{"formula": "monoclinic orthophosphoric acid", "sg": "No. 8", "xc": "HSE06+D3", "calculated band gap [eV]": 7.8}
{"formula": "hexagonal CaZnGe", "sg": "No. 194", "xc": "BEEF-vdW", "ΔE_f [eV per atom]": -0.5}
{"formula": "TaPd2Cu", "sg": "Fmmm", "xc": "MACE-MPA-0 (machine-learned potential)", "ΔE_f [eV per atom]": -0.3}
{"formula": "tetragonal Sc5IrIn4", "sg": "No. 123", "case": "(001) plane strained biaxially by -1%", "xc": "r2SCAN", "reflectivity at 589 nm [%]": 50.19, "index of refraction at 589 nm": 3.204, "extinction coefficient at 589 nm": 2.838, "index of refraction at 193 nm": 0.830, "extinction coefficient at 193 nm": 2.445}
{"formula": "HgMg2S2Te", "sg": "P3m1", "case": "+0.5% uniaxial strain along [0001]", "xc": "HSE06", "mean atomic volume [Å³ per atom]": 27}
{"formula": "rhombohedral SrOsF6", "sg": "No. 166", "xc": "HSE06", "electron band mass [m0]": 5.67}
{"formula": "Sc4Ag2CuAl", "sg": "R-3m", "xc": "WC", "density of states within about 0.2 eV of the Fermi energy [states/eV per atom]": 0.870}
{"formula": "Sc6PtSe2", "sg": "P-62m", "xc": "LDA", "calculated band gap [eV]": 0.0}
{"formula": "Zr3V2C3N2", "sg": "I4/mmm", "xc": "MACE-MPA-0 (machine-learned potential)", "ΔE_f [eV per atom]": -1.0}
{"formula": "cubic Nb6NiAu", "sg": "No. 200", "xc": "PBEsol", "lowest q = 0 optical phonon frequency ν_opt (minus sign if imaginary) [cm⁻¹]": 91.75}
{"formula": "trigonal BaAg2C2O6", "sg": "No. 147", "xc": "LDA", "electron band mass [m0]": 0.71}
{"formula": "beta-NbPt3", "case": "at 10 gigapascals", "experimental value": "NbPt3 (P21/m): b = 5.537 Å (on the paper's own axes)", "xc": "r2SCAN", "lattice parameter along the a axis [angstrom]": 4.844, "cell length b [angstrom]": 5.510, "lattice constant c [angstrom]": 9.241, "crystallographic density D_x [g/cm³]": 18.58, "mean NN distance [angstrom]": 2.733, "min. Nb–1NN distance [angstrom]": 2.710}